Simulation summary

At the HSE06+D3 level, orthorhombic Zn₃Se₂S [#36] shows a calculated smallest direct band-gap energy E_g,dir of 2.87 eV, a calculated fundamental gap including spin–orbit effects of 2.77 eV, a ρ of 5.05 g/cm3 and a decomposition energy ΔE_d (compound minus competing phases) of 8 meV/atom. According to HSE06, 1T-HfS₂ has a calculated smallest direct band-gap energy E_g,dir of 2.74 eV. At the HSE06 level, SrAl2Te4 [I422] shows a calculated smallest direct band-gap energy E_g,dir of 2.32 eV. At the HSE06 level, monoclinic Dy₄Te₃S₄ [#12] (remark: 4f levels left out) shows a calculated smallest direct band-gap energy E_g,dir of 2.12 eV and a calculated fundamental gap including spin–orbit effects of 2.04 eV. According to HSE06, matlockite-type BaBrF [#129] has a calculated smallest direct band-gap energy E_g,dir of 6.09 eV. As measured, it has an optical gap of 7.6 eV (excitation spectrum threshold). At the HSE06 level, tetragonal CuIn₂AsTe₂ [#119] shows a calculated smallest direct band-gap energy E_g,dir of 0.61 eV and a calculated fundamental gap including spin–orbit effects of 0.41 eV. At the HSE06 level, defect chalcopyrite CdAl₂S₄ shows a calculated smallest direct band-gap energy E_g,dir of 4.00 eV. When it is measured, the band gap is 4.2 eV (tetragonal, approximate). At the HSE06 level, triclinic FeIn₈(PF₆)₇F₆ [#1] shows a calculated smallest direct band-gap energy E_g,dir of 3.09 eV. According to HSE06, magnesioferrite (MgFe₂O₄) has a calculated smallest direct band-gap energy E_g,dir of 3.21 eV, a ρ of 4.41 g/cm3 and a decomposition energy ΔE_d (compound minus competing phases) of 42 meV/atom. In the lab, it shows a density of 4.52 g/cm³ (cubic). According to HSE06, cubic Fe₂Ge₃O₈ [#212] has a calculated smallest direct band-gap energy E_g,dir of 2.52 eV, a ρ of 5.32 g/cm3 and a decomposition energy ΔE_d (compound minus competing phases) of 21 meV/atom. According to HSE06, Sr7Hf(BO3)6 [R-3] has a calculated smallest direct band-gap energy E_g,dir of 6.03 eV, a calculated fundamental gap including spin–orbit effects of 5.99 eV, a ρ of 4.39 g/cm3 and a decomposition energy ΔE_d (compound minus competing phases) of -4 meV/atom. At the HSE06 level, chalcopyrite AgInTe₂ shows a calculated smallest direct band-gap energy E_g,dir of 0.96 eV. In the lab, it shows a smallest direct gap of 1.12 eV (300 K, absorption). At the HSE06 level, arsenopyrite FeAsS shows a calculated smallest direct band-gap energy E_g,dir of 1.65 eV and a calculated fundamental gap including spin–orbit effects of 1.27 eV. As measured, FeAsS (P21/c) has a band gap of 0.78 eV. At the HSE06 level, α-Co₂P₂O₇ shows a calculated smallest direct band-gap energy E_g,dir of 4.70 eV, a ρ of 3.97 g/cm3 and a decomposition energy ΔE_d (compound minus competing phases) of 0 meV/atom. At the HSE06 level, monoclinic Ag₄CdGe₂S₇ [#9] shows a calculated smallest direct band-gap energy E_g,dir of 1.92 eV, a calculated fundamental gap including spin–orbit effects of 1.86 eV, a ρ of 4.71 g/cm3 and a decomposition energy ΔE_d (compound minus competing phases) of 3 meV/atom. According to HSE06, monoclinic CaZrGe₂O₇ [#15] has a calculated smallest direct band-gap energy E_g,dir of 6.04 eV. At the HSE06 level, chalcopyrite AgInS₂ [#122] shows a calculated smallest direct band-gap energy E_g,dir of 1.48 eV and a calculated fundamental gap including spin–orbit effects of 1.47 eV. As measured, it has a band gap of 1.87 eV (tetragonal chalcopyrite). At the HSE06 level, TiAs4O12 [Pbcn] shows a calculated smallest direct band-gap energy E_g,dir of 4.52 eV. According to HSE06, chalcopyrite CdSiAs2 [I-42d] has a calculated smallest direct band-gap energy E_g,dir of 1.52 eV and a calculated fundamental gap including spin–orbit effects of 1.47 eV. Experimentally, CdSiAs2 (I-42d) has a band gap of 1.55 eV (chalcopyrite, 298 K, direct) and a band gap of 1.6 eV (chalcopyrite, 298 K). According to HSE06, rhombohedral SrGa₂O(BO₃)₂ [#167] has a calculated smallest direct band-gap energy E_g,dir of 5.75 eV. At the HSE06 level, CeGeO4 [I41/a] shows a calculated smallest direct band-gap energy E_g,dir of 3.43 eV, a ρ of 6.45 g/cm3 and a decomposition energy ΔE_d (compound minus competing phases) of 19 meV/atom. At the HSE06 level, orthorhombic cesium silver zirconium telluride CsAgZrTe₃ [#63] shows a calculated smallest direct band-gap energy E_g,dir of 0.26 eV and a calculated fundamental gap including spin–orbit effects of 0.06 eV. At the HSE06 level, orthorhombic BaW₂O₆(TeO₃) [#62] shows a calculated smallest direct band-gap energy E_g,dir of 4.29 eV and a calculated fundamental gap including spin–orbit effects of 4.15 eV. At the HSE06 level, Y11Al20WO48 [F222] shows a calculated smallest direct band-gap energy E_g,dir of 2.25 eV. According to HSE06, tetragonal Zn₃P₂S₈ [#118] has a calculated smallest direct band-gap energy E_g,dir of 3.46 eV. When it is measured, the band gap is 3.12 eV (optical). At the HSE06 level, orthorhombic cadmium beryllium selenide CdBeSe₂ [#33] shows a calculated smallest direct band-gap energy E_g,dir of 2.82 eV and a calculated fundamental gap including spin–orbit effects of 2.69 eV. At the HSE06 level, cubic yttrium scandium oxide Y₃ScO₆ [#206] shows a calculated smallest direct band-gap energy E_g,dir of 5.36 eV. At the HSE06 level, tetragonal calcium titanium oxide Ca₂TiO₄ [#139] shows a calculated smallest direct band-gap energy E_g,dir of 3.77 eV. According to r²SCAN, orthorhombic magnesium gallium sulfide MgGa₂S₄ [#74] has a calculated smallest direct band-gap energy E_g,dir of 0.97 eV. According to HSE06, tetragonal BeZnSi₂As₄ [#82] has a calculated smallest direct band-gap energy E_g,dir of 1.77 eV, a ρ of 4.42 g/cm3 and a decomposition energy ΔE_d (compound minus competing phases) of 13 meV/atom. According to HSE06, La2Si3O9 [P63/m] has a calculated smallest direct band-gap energy E_g,dir of 6.45 eV, a ρ of 4.06 g/cm3 and a decomposition energy ΔE_d (compound minus competing phases) of 34 meV/atom. According to HSE06, orthorhombic Mg₄TeSe₂S [#31] has a calculated smallest direct band-gap energy E_g,dir of 3.60 eV, a ρ of 3.19 g/cm3 and a decomposition energy ΔE_d (compound minus competing phases) of 16 meV/atom.